Simulation summary

KSbSe2 in P-1, no. 2 | rev-vdW-DF2 | unit cell dimension a: 6.447 Å | unit-cell edge length b: 6.428 Å | c: 12.488 Å | unit cell angle ∠(b, c): 99.02 ° | ∠(a, c): 99.05 ° | unit cell angle ∠(a, b): 102.61 °
thallium in P63/mmc, no. 194 | optB88-vdW | average volume per atom: 30.8 A^3/atom; vs experimental value: volume 28.57 Å³/atom (297 K, diffraction)